## Zr3B4S (space group R-3m)
PBE results
net magnetic moment μ: 0.00 μB per atom

## BaBe2(BO3)2 (space group C2/m)
r2SCAN results
mean atomic volume: 11.0 Å^3/atom
experiment: BaBe2(BO3)2 (Fddd): volume = 10.89 Å³/atom (diffraction)

## PbSe (lead selenide) (space group P6_3/mmc)
r²SCAN+rVV10 results
mean atomic volume: 29.0 Å^3/atom
experiment: PbSe (Fm-3m): volume = 28.71 Å³/atom (diffraction)

## KNi2O4 (space group R-3m)
PET-OMat, harmonic (on a structure that the potential relaxed and DFT didn't) results
minimum optical mode frequency at Γ from a machine-learning force field (MLFF, imaginary modes negative): 188 1/cm
highest Γ-point phonon frequency without LO-TO splitting (machine-learning potential): 601 1/cm
lowest cell-doubling zone-boundary phonon frequency (MLIP, imaginary modes shown as negative): 73 1/cm
imaginary soft-mode frequency from an ML potential (most negative value, 0 if none): 0 1/cm
highest phonon frequency from a machine-learned interatomic potential: 613 1/cm
first moment of the normalised phonon DOS from a machine-learned potential: 364 1/cm

## tetragonal lanthanum vanadate (space group I4_1/amd)
r2SCAN results
enthalpy of formation: -3.29 eV per atom

## La2RhIn8 (space group P4/mmm), spin-unpolarized
r2SCAN results
mean atomic volume: 25.2 Å^3/atom
experiment: La2RhIn8 (P4/mmm): volume = 24.77 Å³/atom (293 K, diffraction)

## LuSc3FeCo3 (space group R-3m)
r2SCAN results
ρ_calc: 6.86 g/cm^3
signed distance to the hull of all other phases (positive above): 109 meV per atom
cohesive energy per atom: 4.55 eV per atom
density of states at the Fermi level: 0.73 per eV per atom

## CsPH2 (space group Amm2)
a fit to the RPA's screening (on r²SCAN's bands) results
range-separation parameter μ: 1.15 Å⁻¹

## Cs6OI2 (space group P4/mnc)
PBE results
ρ_calc: 3.29 g/cm^3
signed distance to the hull of all other phases (positive above): 94 meV per atom
cohesive energy per atom: 2.08 eV per atom
density of states at the Fermi level: 0.12 per eV per atom

## Ti3Mn3BP2 (space group P-62m), no spin
r2SCAN results
calculated E_gap: 0.00 eV

## NiMnS4 (space group P2_1/c)
r2SCAN results
degree of spin polarisation of a current flowing in the best direction: 0.0 %
maximum altermagnetic spin splitting: 0.00 eV
mean altermagnetic band splitting: 0.000 eV
energy of the lowest non-altermagnetic order relative to the lowest altermagnetic order: -25.1 meV per magnetic atom

## Na2MnB2O5 (space group Aea2)
PBE results
largest atomic magnetic moment: 3.87 μB
saturation magnetization: 0.00 T
energy by which FM order is favored over the best competing order: -9 meV per magnetic atom

## Na2(OH)I (space group Pnma)
PBE results
bulk modulus K: 11 GPa

## K2GeBr6 (space group Fm-3m)
rev-vdW-DF2 results
calculated E_gap: 0.29 eV

## AgFe(CO3)2 (space group R-3)
r2SCAN results
largest atomic magnetic moment: 3.93 μB
saturation magnetization: 0.00 T
energy by which FM order is favored over the best competing order: -29.3 meV per magnetic atom

## Zn(ClO4)2 (space group R-3)
HSE06 results
calculated E_g (direct): 7.29 eV